First-principles data

| formula | symmetry | case | experiment | functional | remark | result |
|---|---|---|---|---|---|---|
| wurtzite aluminum nitride | P63mc, #186 | +2% (0001) biaxial strain | - | MEAM (force field) | - | energy difference ΔE with respect to the unstrained lattice 8.400 meV/atom; average in-plane stress (tensile positive) 5.885 GPa |
| Ta2Nb3N5 (tantalum niobium nitride) | Cm, #8 | +1% (001) biaxial strain | - | PET-MAD-S 1.6 (machine-learned potential) | - | volume per atom 11.0 A^3/atom |
| Ni3Zn3Sn2 | Pmm2 | +2% uniaxial strain along [001], other dimensions held | - | GGA-PBE | - | average DOS within approximately ±0.2 eV of the Fermi level 0.457 states/eV per atom; energy difference ΔE with respect to the unstrained lattice 1.376 meV/atom; axial stress under uniaxial loading (tensile positive) 1.657 GPa |
| Si2CN4 | Aea2, #41 | +2.4% (001) biaxial strain | - | PET-MAD-S 1.6 (machine-learned potential) | - | volume per atom 13.7 A^3/atom |
| Pt2CuAl6 | I4/mmm | -0.75% biaxial strain in the (001) plane | - | EAM (force field) | without LO-TO splitting | highest Γ-point phonon frequency 294 1/cm |
| Ga2Se2Te | - | two-dimensional crystal, at the lattice parameters of Sb2Se2Te | - | CHGNet 0.3.0 (machine-learned potential) | - | lowest optical phonon frequency at Γ (imaginary shown as negative) -91.30 1/cm |
| HfNbO4 (hafnium niobium oxide) | R-3m, #166 | -3% (0001) biaxial strain | - | GGA-PBE | - | average DOS within approximately ±0.2 eV of the Fermi level 0.749 states/eV per atom |
| willemite-II silicon nitride | I-43d, #220 | - | Si3N4 (P63/m): volume 10.39 Å³/atom (200 K, diffraction) | GGA-PBE | - | volume per atom 9.8 A^3/atom |
| Y2ScAlO6 (yttrium scandium aluminum oxide) | P4/mmm, #123 | - | - | GGA-PBE | - | heat of formation -3.11 eV/atom |
| Sn2GeSiO8 | Cmmm, #65 | -3% axial strain in the [010] direction | - | GGA-PBEsol | - | volume per atom 10.1 A^3/atom |
| Cd2Hg2SeTe3 | Cm, #8 | - | - | GGA-PBE | doubtful | Voigt–Reuss–Hill shear modulus 12.31 GPa; Young's modulus (Voigt–Reuss–Hill average) 33.17 GPa; Poisson's ratio νH in the Hill approximation 0.347; longitudinal sound speed in the polycrystalline material 2.856 km/s; polycrystalline transverse sound velocity 1.381 km/s; Debye temperature from elastic constants 141.3 K |
| Zr3SiO8 | P-43m | - | - | GGA-PBEsol | - | static εr 19.7 |
| HfCrN (hafnium chromium nitride) | Cmmm, #65 | [100]–[001] shear strain: +1.12% | - | GGA-PBE | - | calculated electronic band gap 0.00 eV |
| TaNbO4 | P-421m | - | - | WC | - | average DOS within approximately ±0.4 eV of the Fermi level 0.441 states/eV per atom |
| Sc5B2N7 | R3m, #160 | - | - | r²SCAN | - | hole effective mass (harmonic mean over directions) 4.820 m0 |
| Cr3AgN (chromium silver nitride) | P-4m2, #115 | - | - | LDA | doubtful: it includes the strain energy of another functional's geometry | heat of formation -0.19 eV/atom |
| intermetallic CoPd | P3m1, #156 | - | CoPd (phase not stated): ordered moment 2 μB (for Co, neutron diffraction) | GGA-PBEsol | - | average DOS within approximately ±0.2 eV of the Fermi level 1.061 states/eV per atom; spin polarisation of the electronic states near the Fermi level -69.87 %; largest atomic spin magnetic moment 1.993 μB |
| MgZn5O6 | Cm | -2.25% biaxial strain in the (001) plane | - | rigid-ion Morse (force field) | - | volume per atom 11.5 A^3/atom |
| Ti2PbSnO6 | R-3 | - | - | HSE | - | calculated Eg^dir 3.101 eV |
| AuPO2 | R-3m | - | - | GGA-PBEsol | - | volume per atom 12.9 A^3/atom |
| Ba2ZrTiO6 (barium zirconium titanium oxide) | P4/mmm, #123 | - | - | GGA-PBE | - | conduction-band effective mass 0.65 m0 |
| Cu6Hg3As4S12 | R3 | +1.5% uniaxial strain along [0001] | - | GGA-PBEsol | - | lowest optical phonon frequency at Γ (imaginary shown as negative) 37.07 1/cm |
| Cu2S | Pn-3m | - | Cu2S (P43212): volume 15.02 Å³/atom (diffraction) | GGA-PBEsol | - | volume per atom 19.3 A^3/atom |
| Ta2As3 (tantalum arsenide) | C2/m, #12 | - | - | GGA-PBEsol | - | calculated electronic band gap 0.00 eV |